First-principles data

Task: estimate the PBEsol+SOC result for Tl<sub>2</sub>CrF<sub>6</sub> [P-3m1].
Answer: net magnetic moment 0.2 μB per atom

Q: What does DFT (PBEsol) give for VMnFeGa [F-43m] (+1.2% axial strain in the [111] direction)?
A: The net magnetic moment is 0.2 μB per atom.
As measured, unstrained VMnFeGa (alloy, disordered L2_1-type Heusler, Fe/Mn mixed 50:50, Fm-3m) has a saturation moment per atom of 0.23 μB (5 K, isothermal magnetization).

Q: What does r2SCAN meta-GGA give for Ta<sub>2</sub>CoAl<sub>4</sub> [Cm]?
A: The net magnetic moment is 0.2 μB per atom.

Task: estimate the r2SCAN meta-GGA result for Y<sub>5</sub>CoLi<sub>4</sub> [P4/mmm].
Answer: net magnetic moment 0.1 μB per atom

Task: estimate the BEEF-vdW result for HfMn<sub>2</sub>Ga<sub>5</sub> [I4/mmm] ((100)-layered antiferromagnetic order).
Answer: net magnetic moment 0.0 μB per atom

Task: estimate the HSE06 hybrid DFT result for CoPt2Ni9 [P-3m1] (-0.5% biaxial strain in the (0001) plane).
Answer: net magnetic moment 0.9 μB per atom

Task: estimate the LDA (VWN)+U result for a nanosheet of chromium(III) oxide chloride (CrOCl).
Answer: net magnetic moment 1.0 μB per atom

Task: estimate the r2SCAN meta-GGA result for Rh<sub>2</sub>CoPb [I4/mmm] (+4.5% shear, axes [001] and [100]).
Answer: net magnetic moment 0.6 μB per atom

Q: What does DFT-LDA give for Zn<sub>2</sub>V<sub>2</sub>Se<sub>3</sub>S<sub>3</sub> [Pm]?
A: The net magnetic moment is 0.2 μB per atom.

Task: estimate the HSE06 hybrid DFT result for CuZrF6 [P21/c].
Answer: net magnetic moment 0.1 μB per atom

Task: estimate the PBEsol+SOC result for Tl<sub>2</sub>Mn<sub>3</sub>Se<sub>4</sub> [Fmmm] (remark: not the ground state).
Answer: net magnetic moment 1.0 μB per atom

Q: What does DFT-LDA give for Mn<sub>2</sub>RuIn [F-43m]?
A: The net magnetic moment is 0.3 μB per atom.

Q: What does r2SCAN meta-GGA give for copper(II) aluminate spinel (+1% axial strain in the [001] direction)?
A: The net magnetic moment is 0.1 μB per atom.

Q: What does r²SCAN+rVV10 give for MnIrPt<sub>6</sub> [I4/mmm] (biaxially strained by +2.4% in the (001) plane)?
A: The net magnetic moment is 0.0 μB per atom.

Q: What does HSE06 hybrid DFT give for UHg<sub>2</sub> [P6/mmm]?
A: The net magnetic moment is 1.1 μB per atom.

Task: estimate the DFT (PBEsol) result for NpRu2 [Fd-3m].
Answer: net magnetic moment 0.9 μB per atom

Q: What does optB88-vdW+SOC give for HfCrAl6 [P4/mmm]?
A: The net magnetic moment is 0.2 μB per atom.

Q: What does r2SCAN meta-GGA give for Sr3IrO6 [Fm-3m] (on the lattice of Ba3IrO6)?
A: The net magnetic moment is 0.3 μB per atom.

Task: estimate the HISS result for L21 GdAg<sub>2</sub>In (+4.5% shear, axes [110] and [001]).
Answer: net magnetic moment 1.8 μB per atom

Task: estimate the r2SCAN meta-GGA result for Fe<sub>5</sub>CoNi<sub>2</sub> [I4/mmm] (biaxially strained by -1% in the (001) plane).
Answer: net magnetic moment 2.1 μB per atom

Q: What does r2SCAN meta-GGA give for Cr<sub>4</sub>Cu<sub>2</sub>CN [Pmm2] (-0.75% axial strain in the [001] direction) (remark: doubtful)?
A: The net magnetic moment is 0.1 μB per atom.

Q: What does HSE06 hybrid DFT give for Mn<sub>2</sub>V<sub>3</sub>GaS<sub>8</sub> [R-3m] (remark: not the ground state)?
A: The net magnetic moment is 1.1 μB per atom.

Q: What does PBEsol+SOC give for Co3P2O8 [P-1]?
A: The net magnetic moment is 0.7 μB per atom.

Q: What does MVS give for europium hydride chloride (EuHCl) [P4/nmm] (-0.5% axial strain in the [110] direction)?
A: The net magnetic moment is 2.3 μB per atom.

Task: estimate the PBEsol+SOC result for Co<sub>6</sub>Pd<sub>2</sub>Sn<sub>3</sub>Sb [Pmm2].
Answer: net magnetic moment 0.4 μB per atom

Task: estimate the HSEsol result for Co2Ag2CuRu [C2/m].
Answer: net magnetic moment 1.0 μB per atom

Q: What does DFT (PBEsol) give for CoW [Pm-3m] (lattice fixed to that of CoFe)?
A: The net magnetic moment is 0.0 μB per atom.

Task: estimate the DFT-LDA result for KYNiCl<sub>6</sub> [P312].
Answer: net magnetic moment 0.2 μB per atom

Q: What does HSE06 hybrid DFT give for Co<sub>5</sub>B<sub>2</sub> [C2/c]?
A: The net magnetic moment is 1.2 μB per atom.

Q: What does rMS-RPBEl give for VNbFe<sub>4</sub> [F-43m] (remark: doubtful)?
A: The net magnetic moment is 0.8 μB per atom.

Q: What does optPBE-vdW give for Fe<sub>2</sub>CoGe [P4/mmm]?
A: The net magnetic moment is 1.3 μB per atom.
Measurements on Fe2CoGe (F-43m) find a saturation moment per atom of 1.25 μB (polycrystal, 5 K, SQUID magnetometry at 5 T).

Task: estimate the HSE06 hybrid DFT result for Na<sub>5</sub>Co<sub>2</sub>S<sub>4</sub>Br [I4mm].
Answer: net magnetic moment 0.0 μB per atom